Simulation summary

Crystal; Symmetry; Case; Theory; Remark; Result; experimental value
Mg2NF; I41/amd; -; r2SCAN; -; volume 10.9 Å³ per atom; volume 11.00 Å³/atom (diffraction)
2H-C (thickness 10 µm, doping 5E15 cm⁻³); -; -; VASP (mBJ); an upper limit; log10 of the tunnelling current at breakdown -20 A/cm²; -
cubic SnZrRu2; Fm-3m; -; r2SCAN; -; volume 16.6 Å³ per atom; -
SiH3(NiPr2) at a process temperature of 100 °C; -; -; B3LYP-D3(BJ); -; reaction energy on oxide -0.71 eV; -
AlN–1% GaN solid solution with 10^15.8 cm⁻³ Mg doping, grown at 1250 °C (anion share 0.9); -; -; HSE (33% exact exchange); -; acceptor level 0.904 eV; -
GaAs–50% GaSb solid solution with 10^18.43 cm⁻³ Cd doping, grown at 500 °C (anion share 0.06); -; -; VASP (PBEsol with hybrid band edges); -; "log10 of the holes per cm³ 18.43; log10 of the compensating charge per cm³ 13.14; log10 of the solubility per cm³ 17.91; supersaturation 0.167 eV"; -
⅔ Sb + ⅓ As on Si(111); -; -; PBEsol; -; grafting energy -0.714 eV per site; -
orthorhombic NdLiO2; Pnma; -; r2SCAN; -; volume 13.9 Å³ per atom; -
orthorhombic AuBaAs; Cmcm; -; r²SCAN+rVV10; -; magnetic moment 0.00 μB per atom; -
Ca2(O2)Cl2; C2/m; -; optB86b-vdW; -; formation energy -2.41 eV per atom; -
monoclinic ordered Hf0.5Ti0.5Se2; P2/m; -; optB86b-vdW; -; magnetic moment 0.00 μB per atom; -
HfTeSe; P3m1; -; optB86b-vdW; -; "barrier to sliding 1.10 meV/Å²; barrier to sliding, at the harder gap if there are two 1.61 meV/Å²"; -
rhombohedral Zn25CdOS25; R3; -; r2SCAN; -; magnetic moment 0.00 μB per atom; -
tetragonal Rb5TeCl3; P4/nmm; -; r²SCAN+rVV10; -; formation energy -1.89 eV per atom; -
ThBi; Pm-3m; (111) surface; PBE; -; work function 3.40 eV; -
SnS doped to 10^19.1 cm⁻³ with lithium and grown at 400 °C with the anion chemical potential a fraction 1 of the way from the anion-poor to the anion-rich limit; -; -; HSE (33% exact exchange) with charged-cell correction; -; acceptor level 0.00139 eV; -
hexagonal ZnCsSb; P6_3/mmc; -; r²SCAN+rVV10; -; volume 35.6 Å³ per atom; -
monoclinic Bi2CeCaO6; Pm; -; r2SCAN; -; volume 17.7 Å³ per atom; -
monoclinic Pb2LiF5; C2/m; -; r2SCAN; -; magnetic moment 0.00 μB per atom; -
Ca2Tl3Bi3; Pmmm; (100) surface; r²SCAN+rVV10; -; surface energy 0.56 J/m²; -
Si:Ga (N_Ga = 10^20 cm⁻³, T_growth = 800 °C); -; -; VASP (PBEsol); -; "log10 of the holes per cm³ 20.00; log10 of the compensating charge per cm³ 13.25; supersaturation 0.107 eV"; -
tetragonal AlLa2Ge; I-4m2; -; PBE; -; magnetic moment 0.07 μB per atom; -
monoclinic Ba2HIO6; Cm; -; HSE06; -; calculated band gap 4.24 eV; -
rhombohedral BeEuAsF; R-3m; -; r2SCAN; -; "largest atomic moment 6.69 μB; magnetisation 1.16 T; lead of parallel spins over the best other order 1 meV per magnetic atom"; -